Calculated properties

r2SCAN+D3(BJ) run on BiSbSeTe2 (space group P1) finished: average volume per atom = 32.1 Å3/atom
AM05 run on scandium nitride (ScN) (space group No. 225), at 9 gigapascals finished: average volume per atom = 10.7 Å3/atom [measured: ScN (Fm-3m) at ambient pressure: volume = 10.94 Å³/atom (diffraction)]
DFT (LDA) run on Zn2Al2S5 (space group P-3m1) finished: average volume per atom = 16.6 Å3/atom
DFT (r2SCAN) run on GeTa (space group No. 194) finished: average volume per atom = 21.9 Å3/atom
DFT-PBE run on Fe2Pt3 (space group No. 139) finished: average volume per atom = 14.3 Å3/atom
DFT-PBE run on CN4TaW4 (space group No. 187), under biaxial strain of +1% in the (0001) plane finished: average volume per atom = 10.7 Å3/atom
PET-MAD-S 1.6 (machine-learned potential) run on ordered Sn0.125Ge0.125Si0.75 (space group No. 160) finished: average volume per atom = 22.1 Å3/atom
DFT-PBE run on AgMo (space group No. 166) finished: average volume per atom = 16.5 Å3/atom